{"compound": "Rb2CaThTe4", "space_group": "P2/m", "method": "r²SCAN+rVV10", "formation energy from the elements [eV atom⁻¹]": -1.58}
{"compound": "SnSi2", "space_group": "I-4m2", "method": "PBEsol", "polycrystalline shear modulus in the Voigt-Reuss-Hill approximation [GPa]": 43.22, "E_Hill [GPa]": 107.6, "C11 [GPa]": 134.3, "C12 [GPa]": 28.17, "C13 [GPa]": 49.04}
{"compound": "BaSrNF", "space_group": "R3m", "method": "r2SCAN", "remark": "doubtful", "directional harmonic mean hole mass ⟨1/mh*⟩⁻¹ [m_0]": 5.520}
{"compound": "SO2 (sulphur dioxide)", "space_group": "P212121", "method": "r²SCAN+D3(BJ)", "remark": "without LO-TO splitting", "highest-frequency Γ mode without LO–TO splitting [cm⁻¹]": 1335, "lab value": "SO2 (Aea2): highest zone-centre phonon = 1322 cm⁻¹ (infrared absorption)"}
{"compound": "ReRhCoSi", "space_group": "F-43m", "system": "on the lattice of MnRhCoSi", "method": "LDA", "net magnetization [Bohr magnetons per atom]": 0.27}
{"compound": "Rh3NiGa2", "space_group": "P-3m1", "system": "+2.25% shear strain between [0001] and [11-20]", "method": "PBEsol+SOC", "net magnetization [Bohr magnetons per atom]": 0.20}
{"compound": "MgHf3As4", "space_group": "Pm-3m", "method": "SCAN", "density of states within about 0.2 eV of the Fermi energy [states/eV per atom]": 0.292}
{"compound": "LaMg", "space_group": "Cmcm", "method": "HSE06", "remark": "doubtful: it relaxed to a cell whose proportions differ from the given one's by over 8%", "volume per atom [A^3/atom]": 33.0, "lab value": "LaMg (Pm-3m): volume = 31.05 Å³/atom (diffraction)"}
{"compound": "Y6InBiO2", "space_group": "Fm-3m", "system": "+1% uniaxial strain along [110]", "method": "LDA", "density of states within about 0.2 eV of the Fermi energy [states/eV per atom]": 0.856, "E(ε) − E(0) [meV per atom]": 0.647, "σ (uniaxial, tension positive) [GPa]": 0.933}
{"compound": "CaCd3O4", "space_group": "Pm-3m", "method": "MACE-MPA-0 (machine-learned potential)", "formation energy from the elements [eV atom⁻¹]": -1.65}
{"compound": "In2PbGeTe2", "space_group": "Cm", "method": "rVV10", "formation energy from the elements [eV atom⁻¹]": -0.10}
{"compound": "Zr2SiGeO8", "space_group": "I-4m2", "method": "PBEsol", "theoretical bandgap [eV]": 4.69}
{"compound": "C40 tantalum digermanide", "method": "r2SCAN", "remark": "without LO-TO splitting", "highest-frequency Γ mode without LO–TO splitting [cm⁻¹]": 252}
{"compound": "As5AlN3P3", "space_group": "P3m1", "method": "TM", "formation energy from the elements [eV atom⁻¹]": 0.40}
{"compound": "In3ScO6", "space_group": "R-3", "method": "HSE06", "theoretical bandgap [eV]": 3.46}
{"compound": "CaVB4", "space_group": "P6/mmm", "method": "WC", "density of states within about 0.2 eV of the Fermi energy [states/eV per atom]": 0.395}
{"compound": "CaPdAg4", "space_group": "F-43m", "method": "HISS", "frequency of the lowest Γ-point optical mode (negative values denote imaginary frequencies) [cm⁻¹]": 35.36}
{"compound": "CuAu-type copper gallium diselenide", "method": "r2SCAN", "bulk elastic modulus [GPa]": 71, "lab value": "CuGaSe2 (chalcopyrite, I-42d): bulk modulus = 71 GPa"}
{"compound": "Hg2Mg2Se3Te", "space_group": "P-4m2", "system": "-0.8% biaxial strain in the (100) plane", "method": "HSE06", "theoretical direct band gap [eV]": 0.972, "E(ε) − E(0) [meV per atom]": 0.855, "mean in-plane stress σ∥ (positive = tensile) [GPa]": -0.586}
{"compound": "ZrAgAl", "space_group": "P-6m2", "method": "LDA", "volume per atom [A^3/atom]": 17.8}
{"compound": "Rb5NaH6", "space_group": "P-62m", "method": "SevenNet-l3i5 (machine-learned potential)", "bulk elastic modulus [GPa]": 19}
{"compound": "SrAgBi", "space_group": "I41md", "system": "at 4 GPa", "method": "r2SCAN", "unit-cell parameter a [Å]": 4.566, "lattice parameter c [Å]": 16.73, "density [g/cm3]": 7.701, "nearest-neighbor distance averaged over all atoms [Å]": 2.971, "shortest center-to-vertex distance in the Bi coordination polyhedron [Å]": 2.708, "distance from Bi to its farthest first-shell neighbor [Å]": 2.726}
{"compound": "Sc5In3N8", "space_group": "R-3m", "method": "PET-MAD-S 1.6 (machine-learned potential)", "frequency of the lowest Γ-point optical mode (negative values denote imaginary frequencies) [cm⁻¹]": 62.61, "average lattice thermal conductivity at 300 K [W/m·K]": 12.10, "κL (⊥ c, 300 K) [W/m·K]": 13.44, "lattice contribution to the c-axis thermal conductivity at 300 K [W/m·K]": 9.423, "κl,avg (300 K, no isotope scattering) [W/m·K]": 12.11}
{"compound": "MgAgInSe3", "space_group": "Cm", "method": "revTPSS", "remark": "doubtful: it includes the strain energy of another functional's geometry", "formation energy from the elements [eV atom⁻¹]": -0.64}